Simulation summary

According to GGA-PBE, LuIn3 in Pm-3m, #221 (in the unit cell of LaIn3) has a longitudinal wave velocity of the polycrystalline aggregate of 2.381 km s⁻¹, a transverse acoustic velocity vT in polycrystalline form of 1.233 km s⁻¹ and a θD from the mean sound velocity of 135.7 K. When unstrained LuIn3 (Pm-3m) is measured, the Debye temperature is 151 K (single crystal, Grüneisen-Bloch fit to resistivity).

According to MACE-MPA-0 (machine-learned potential), Sr2MoReO6 in Fm-3m, #225 has a longitudinal wave velocity of the polycrystalline aggregate of 5.976 km s⁻¹, a transverse acoustic velocity vT in polycrystalline form of 3.056 km s⁻¹ and a θD from the mean sound velocity of 429.6 K.

According to WC, C in Ia-3, #206 has a longitudinal wave velocity of the polycrystalline aggregate of 17.51 km s⁻¹, a transverse acoustic velocity vT in polycrystalline form of 12.09 km s⁻¹ and a θD from the mean sound velocity of 2212 K. Measurements on C (diamond, Fd-3m) find a longitudinal speed of sound of 18200 m/s (natural diamond), a transverse speed of sound of 12.3 km/s (derived from measured elastic constants) and a Debye temperature of 1860 K (approximate value).

At the PBE+D3(BJ) level, GaBi in F-43m, #216 (in the unit cell of GaSb) shows a longitudinal wave velocity of the polycrystalline aggregate of 3.482 km s⁻¹, a transverse acoustic velocity vT in polycrystalline form of 1.694 km s⁻¹ and a θD from the mean sound velocity of 184.0 K.

At the PET-OMat-S (machine-learned potential) level, La3AlGe in Pm-3m, #221 shows a longitudinal wave velocity of the polycrystalline aggregate of 3.828 km s⁻¹, a transverse acoustic velocity vT in polycrystalline form of 2.301 km s⁻¹ and a θD from the mean sound velocity of 226.3 K.

At the PET-MAD-S 1.6+D3(BJ) (machine-learned potential) level, CdGa2S4 in Fd-3m shows a longitudinal wave velocity of the polycrystalline aggregate of 5.163 km s⁻¹, a transverse acoustic velocity vT in polycrystalline form of 2.429 km s⁻¹ and a θD from the mean sound velocity of 300.7 K. When CdGa2S4 (phase not stated) is measured, the Debye temperature is 394 K (100 K, calorimetric, effective value from heat capacity at the stated temperature).

At the PET-OMAD-S (machine-learned potential) level, CsCl-type ScAg shows a longitudinal wave velocity of the polycrystalline aggregate of 4.421 km s⁻¹, a transverse acoustic velocity vT in polycrystalline form of 2.213 km s⁻¹ and a θD from the mean sound velocity of 275.4 K.

At the GGA-PBEsol level, rock-salt PbSe in Fm-3m, #225 shows a longitudinal wave velocity of the polycrystalline aggregate of 3.348 km s⁻¹, a transverse acoustic velocity vT in polycrystalline form of 1.894 km s⁻¹ and a θD from the mean sound velocity of 205.8 K. In the lab, it shows a longitudinal speed of sound of 3200 m/s, or 3.2 km/s (300 K, ultrasonic pulse-echo), a transverse speed of sound of 1750 m/s (300 K, ultrasonic pulse-echo) and a Debye temperature of 144 K.

According to PET-OMAD-S (machine-learned potential), rock-salt AgCl in Fm-3m has a longitudinal wave velocity of the polycrystalline aggregate of 3.297 km s⁻¹, a transverse acoustic velocity vT in polycrystalline form of 1.163 km s⁻¹ and a θD from the mean sound velocity of 144.6 K. In the lab, it shows a longitudinal speed of sound of 3.132 km/s (rock salt, 293 K, Hill average of single-crystal constants, ultrasonic pulse), a transverse speed of sound of 1.206 km/s (rock salt, 300 K, Hill average of single-crystal constants, ultrasonic pulse) and a Debye temperature of 180 K (calorimetric, fit at T near theta/2).

According to GGA-PBE, In3PAsSb in P3m1, #156 (remark: doubtful: the k-mesh, or the interpolation on it, may be too coarse) has a longitudinal wave velocity of the polycrystalline aggregate of 3.712 km s⁻¹, a transverse acoustic velocity vT in polycrystalline form of 1.913 km s⁻¹ and a θD from the mean sound velocity of 203.5 K.

At the PET-OMAD-S (machine-learned potential) level, Ru in Fm-3m shows a longitudinal wave velocity of the polycrystalline aggregate of 6.913 km s⁻¹, a transverse acoustic velocity vT in polycrystalline form of 4.038 km s⁻¹ and a θD from the mean sound velocity of 561.8 K. When Ru (P63/mmc) is measured, the longitudinal speed of sound is 6.75 km/s (single crystal) and the transverse speed of sound is 3668 m/s (polycrystal, 293 K). When Ru (hexagonal, P63/mmc) is measured, the Debye temperature is 600 K.

According to SevenNet-l3i5 (machine-learned potential), RbKMg2F6 in Fm-3m, #225 has a longitudinal wave velocity of the polycrystalline aggregate of 5.878 km s⁻¹, a transverse acoustic velocity vT in polycrystalline form of 3.462 km s⁻¹ and a θD from the mean sound velocity of 477.2 K.